Computed values

DFT-LDA gives ZrHf3O8 (Pmm2) (+3% (010) biaxial strain, out-of-plane dimension fixed) a computed smallest direct gap of 4.297 eV.
PET-MAD-S 1.6 (machine-learned potential) predicts that wurtzite gallium antimonide (P63mc) (strained +1.12% in shear between [1-100] and [11-20]) (remark: without LO-TO splitting) has a highest zone-center phonon frequency of 222 cm⁻¹. Experiment gives unstrained GaSb (zinc blende, F-43m) a highest zone-centre phonon of 225.6 cm⁻¹ (Raman scattering).
MACE-MPA-0 (machine-learned potential) gives CrTi2N3 (C2/c) a formation energy of -1.33 eV per atom.
DFT-LDA gives La3Pb (Pm-3m) a bulk modulus of 48 GPa.
PET-OMat-S (machine-learned potential) predicts that AgAu2Ge (P-6m2) has an elastic constant C11 of 76.66 GPa, an elastic constant C12 of 82.94 GPa, an elastic constant C13 of 80.75 GPa, an elastic constant C33 of 130.5 GPa and an elastic constant C44 of 10.58 GPa.
DFT (PBEsol) predicts that GaScN2 (P-4m2) (remark: without LO-TO splitting) has a highest zone-center phonon frequency of 642 cm⁻¹.
PET-OMat-S (machine-learned potential) predicts that hexagonal niobium diboride has an elastic constant C44 of 214.6 GPa, a Poisson's ratio (Hill average) of 0.193, a longitudinal speed of sound in a polycrystal of 8.871 km/s, a transverse speed of sound in a polycrystal of 5.471 km/s and an elastic Debye temperature of 853.0 K. As measured, NbB2 (P6/mmm) has a Debye temperature of 846 K (polycrystal, calorimetric, low-temperature specific heat).
DFT (PBEsol) predicts that CoPd3Si4 (Pm) (+2.4% biaxial strain in the (001) plane) has a volume of 14.0 Å³ per atom.
PET-OMAD-S (machine-learned potential) gives MgBaSi (P4/nmm) a volume of 27.3 Å³ per atom. Experiment gives it a volume of 27.88 Å³/atom (diffraction).
PET-OMat-S (machine-learned potential) gives PtTi6ZrSi8 (Pm) (+2.25% axial strain along [001] at fixed cross-section) an energy relative to the unstrained cell of 4.180 meV/atom and a uniaxial stress, positive in tension of 3.751 GPa.
GFN1-xTB (tight binding) predicts that GeSi3C3Sn (P3m1) has a volume of 14.0 Å³ per atom.
DFT-LDA gives InCsSeTe (Pmm2) (fixed CsBiSeTe cell) (remark: doubtful: the gap is so narrow that the bands may be crossed or inverted) a computed band gap of 0.02 eV.
DFT (PBEsol) gives hexagonal diamond tin (-2% isotropic strain within the (11-20) plane) a lowest optical phonon at the zone centre (negative if imaginary) of 20.87 cm⁻¹.
HSE06@PBE gives WMo3Se8 (Pmm2) (-0.75% biaxial strain in the (010) plane) a computed band gap of 1.36 eV.
PET-MAD-S 1.6 (machine-learned potential) predicts that Al2YLaO6 (R32) (-2% isotropic strain within the (0001) plane) has a volume of 10.2 Å³ per atom.
vdW-DF-cx predicts that lead zirconate (PbZrO3) (Amm2) has a computed band gap of 2.65 eV.
r²SCAN+D3(BJ) gives copper(I) iodide (CuI) (P3m1) (-1% isotropic strain within the (0001) plane) a lattice constant a of 4.056 Å, a lattice constant c of 21.61 Å, a density of 6.162 g/cm³, a mean distance to the nearest neighbour of 2.582 Å, a shortest distance from I to its first shell of neighbours of 2.581 Å and a longest distance from I to its first shell of neighbours of 2.657 Å. Experiment gives unstrained CuI (F-43m) a density of 5.63 g/cm³ (298 K).
HSE06@PBE predicts that silica (SiO2) (Pccn) has a computed band gap of 7.56 eV. In the lab, SiO2 (phase not stated) shows a band gap of 9.0 eV (300 K).
DFT (PBE) predicts that ReMoS4 (P-6m2) has a density of states within about 0.2 eV of the Fermi level of 0.567 states/eV per atom.
r2SCAN meta-GGA predicts that ZnSrF4 (Cmc21) (fixed BaZnF4 cell) has a computed band gap of 5.09 eV.
PET-MAD-S 1.6 (machine-learned potential) predicts that AlInSb2 (P-4m2) (-2.25% isotropic strain within the (001) plane) has a volume of 31.4 Å³ per atom.
r²SCAN0 predicts that Ga2H3P3O9 (P63/m) has a computed band gap of 8.32 eV.
WC gives PdPtCo2Si2 (P-4m2) a density of states within about 0.2 eV of the Fermi level of 0.513 states/eV per atom.
SCAN predicts that HfZr2TiSe8 (R3m) (at 4 GPa) (remark: doubtful: the average over energy may be far from the value at the Fermi level itself, and can even change the other way) has a density of states within about 0.4 eV of the Fermi level of 0.346 states/eV per atom.